Simulation summary

crystal  space group  case  theory  remark  volume [Å³/atom]  lab value
Ti<sub>2</sub>S  P6<sub>3</sub>/mmc, No. 194  -  AM05  -  16  Ti2S (Pnnm): volume = 14.72 Å³/atom (diffraction)
ZrTaPt  P4/nmm, No. 129  -  HSE  -  19  -
VMnIn<sub>2</sub>  F-43m, No. 216  -  HISS  -  21  -
NaTaO<sub>2</sub>  P6<sub>3</sub>/mmc, No. 194  -  r2SCAN+D3(BJ)  -  11  -
Zr6PtSi2  P-62m  -  optB88-vdW  -  20  -
Ba<sub>2</sub>MgAu  P4/mmm, No. 123  -  PET-MAD-S 1.6 (machine-learned potential)  -  36  -
Ag<sub>2</sub>NiSn  P4/mmm, No. 123  -  GGA-PBEsol  -  16  -
BaReF<sub>6</sub>  R-3, No. 148  -  HSE  -  23  -
GaAl6P7  I-4m2  -  r²SCAN  -  21  -
WSe<sub>2</sub> (tungsten diselenide)  R-3m, No. 166  -  rVV10  -  21  WSe2 (P63/mmc): volume = 20.15 Å³/atom (diffraction)
Cs<sub>2</sub>AuBi  Cmcm, No. 63  -  Hartree-Fock  -  52  -
Ga<sub>3</sub>PAsSb  C222<sub>1</sub>, No. 20  -  HSE  -  24  -
InNiVBr<sub>6</sub>  P312, No. 149  -  r²SCAN  not the ground state  27  -
Ba2IrZnN  P4/mmm  -  AM05  -  25  -
CsRbS  R-3m  -  PBEsol+D3(BJ)  -  38  -
ordered MgSe<sub>0.5</sub>Te<sub>0.5</sub>  R3m, No. 160  -  r2SCAN+D3(BJ)  -  29  -
ZrIBr<sub>2</sub>  Ama2, No. 40  -  r2SCAN+D3(BJ)  -  34  -
BaLa<sub>2</sub>SnO<sub>6</sub>  R3, No. 146  -  GGA-PBEsol  -  17  -
InAl<sub>5</sub>As<sub>3</sub>P<sub>3</sub>  P3m1, No. 156  (0001)-plane biaxial strain: -2%  GFN1-xTB (tight binding)  -  22  -
Zr<sub>3</sub>C<sub>2</sub>N  P-3m1, No. 164  -  MACE-MPA-0 (machine-learned potential)  -  13  -
Al<sub>4</sub>ZnGa  P4/mmm, No. 123  -  SevenNet-0 (machine-learned potential)  -  17  -
ZrRuRh<sub>2</sub>B  P4/mmm, No. 123  -  revTPSS  -  14  -
HfZrAg  P4/nmm  -  r²SCAN  -  21  -
BaNi<sub>2</sub>Si<sub>2</sub>O<sub>7</sub>  I4/mmm, No. 139  -  HSE  not the ground state  10  -